Calculated properties

palmierite-type Ba3Nb2O8 (R-3m), Si substituting for O (2-fold site), 1 in 32; HSE06 (remark: doubtful: two programs disagree under PBEsol); maximum local spin moment: 0.660 μ_B
I5In4Rb, thin film exposing the (100) face, slab thickness ca. 11 Å, Miller indices {310} in the underlying cubic lattice, Li substitution at the outermost In positions; HSE06; calculated band gap E_g: 2.6 eV
Fe7Mn (#139), (100) facet, 5.9 Å thick; PBEsol (remark: doubtful); electronic DOS in a window of about ±0.2 eV centered on the Fermi energy: 1.125 states/eV per atom; near-E_F spin polarization: -11.72 %; maximum local spin moment: 2.936 μ_B
Au2GaMn (#225); r2SCAN; electronic DOS in a window of about ±0.2 eV centered on the Fermi energy: 0.364 states/eV per atom; Fermi-surface average of v_F: 9.215 10⁵ m/s; near-E_F spin polarization: -24.15 %; G_Hill: 13.13 GPa; Young's modulus E in the Hill approximation: 37.98 GPa; C11: 119.3 GPa
tritin tetroxide (#14), titanium-for-tin substitution (Ti_{Sn}) (6-fold site), substitution level 1/12; r²SCAN+rVV10; unit-cell parameter a: 8.113 angstrom; b-axis lattice constant: 4.828 angstrom; unit-cell edge length c: 5.708 angstrom; avg. dopant–NN distance (6 neighbors): 1.977 angstrom; relative change in volume per atom: -1.419 %
Y3Ag3Ga8 (C2/m), La substituting for Y (17-fold site), 1 in 6; r2SCAN; unit-cell parameter a: 13.70 angstrom; b-axis lattice constant: 9.517 angstrom; unit-cell edge length c: 4.317 angstrom; avg. dopant–NN distance (17 neighbors): 3.298 angstrom; relative change in volume per atom: 1.622 %
Cs3La3S5Te (#8); HSE06; average bond length from S to its 3 closest atoms: 2.921 angstrom; average bond length from Te to its 3 closest atoms: 3.244 angstrom
Al5Rh4Ta (#123), (110) facet, 4.2 Å thick; PBEsol; surface energy γ: 2.1 J m-2
Al5Ti (#65), (100) facet, 7.9 Å thick; LDA; work function Φ: 4.5 eV
Al3In2P3Sb2 (#160), (11-20) facet, 6.2 Å thick; HISS; calculated minimum direct band gap: 0.935 eV
HfZrTiNi4AsP3 (Pm); PBEsol; formation energy from the elements: -1.0 eV/atom
BaLa2S5Zn (#140); r2SCAN; calculated largest eigenvalue gap in the neighborhood of the Fermi level: 1.858 eV; calculated E_LUMO − E_HOMO: 1.858 eV
Ta2O5 (Cmmm), Mn substituting for Ta, 1 in 12; r2SCAN; calculated largest eigenvalue gap in the neighborhood of the Fermi level: 1.165 eV; calculated E_LUMO − E_HOMO: 0.212 eV [experiment: undoped Ta2O5 (Amm2): band gap 4.0 eV (powder, diffuse reflectance)]
lithium triniobate (#63), platinum-for-lithium substitution (Pt_{Li}), substitution level 1/4; HSE06; calculated largest eigenvalue gap in the neighborhood of the Fermi level: 2.701 eV; calculated E_LUMO − E_HOMO: 0.000 eV [experiment: undoped LiNb3O8 (P21/c): band gap 3.76 eV (powder, diffuse reflectance)]
Ga2Mg, thin film exposing the (0001) face, thickness ~10 Å, Al replacing the outermost Ga atoms; PBEsol (remark: doubtful); electronic DOS in a window of about ±0.2 eV centered on the Fermi energy: 0.462 states/eV per atom
Rh3Sn4, thin film exposing the (100) face, thickness ~12 Å, Ni replacing the outermost Rh atoms; HISS; electronic DOS in a window of about ±0.2 eV centered on the Fermi energy: 0.384 states/eV per atom
Mg2ScZn9 (#12), neutral scandium-on-magnesium antisite (Sc_{Mg}), 36-site supercell; r2SCAN; mean outward relaxation of the nearest neighbours around the defect: -0.020 angstrom; largest atomic shift in the host crystal: 0.094 angstrom
Y4AgZn (P4/mmm), (110) surface, 12.5 Å film; PBEsol; calculated band gap E_g: 0.0 eV
magnesium tin nitride, thin film exposing the (100) face, ~9 Å thick ({10-10} of the parent hexagonal lattice); PBEsol; E_vac − E_CBM: 4.5 eV
WMoPt4, (110) film, about 8 Å thick, with Ti for the outermost Mo; HSE12s; calculated band gap E_g: 0.0 eV
Ba8Bi5Se (I-4), neutral Ba vacancy (9-fold site), 28-atom cell; PBEsol; electronic DOS in a window of about ±0.4 eV centered on the Fermi energy: 0.708 states/eV per atom
Ca2Cu3Ge4Zn (#115); PBEsol; electronic DOS in a window of about ±0.4 eV centered on the Fermi energy: 0.320 states/eV per atom
Ag4MgPd5 (#123), (101) facet, 12.3 Å thick; PBEsol; calculated band gap E_g: 0.0 eV
GeRu2 (#62); PET-OMat-S (machine-learned potential); atomic volume: 14 Å3/atom
PbSSeSn (#8); HSE06; atomic volume: 28 Å3/atom
Bi2Cl2SSe (#26); PET-OMat-S+D3(BJ) (machine-learned potential); formation energy from the elements: -0.8 eV/atom
Hf2Se3TaTe3 (#8), neutral vacancy on the tellurium sublattice (V_{Te}) (next to 2 Hf and 1 Ta), 27-site supercell; r²SCAN+D3(BJ); electronic DOS in a window of about ±0.4 eV centered on the Fermi energy: 0.445 states/eV per atom
AsGa6P3Sb2 (#156), neutral vacancy on the antimony sublattice (V_{Sb}) (site 2 of 2), 36-site supercell; revM11 (remark: doubtful: the moment doesn't fit the electron count, so bands are partly filled on this k-mesh); net spin magnetisation per cell: 1.5 μ_B; maximum local spin moment: 0.132 μ_B
CGe3Si4 (#25); PET-OMAD-S (machine-learned potential); atomic volume: 18 Å3/atom
Ni2P3Ti4 (#38), tantalum-for-titanium substitution (Ta_{Ti}) (site 1 of 3), substitution level 1/16; HISS; electronic DOS in a window of about ±0.4 eV centered on the Fermi energy: 0.329 states/eV per atom
BrI3K2 (#12); HSE06; harmonic mean of the directional hole effective masses: 0.874 mₑ
CuF4Pb (#12), (010) facet, 5.7 Å thick; SevenNet-0 (machine-learned potential) (remark: doubtful: the cells may differ in a second way, such as a distortion that only some of them made, so their differences needn't come from the stated change); surface energy γ: 0.3 J m-2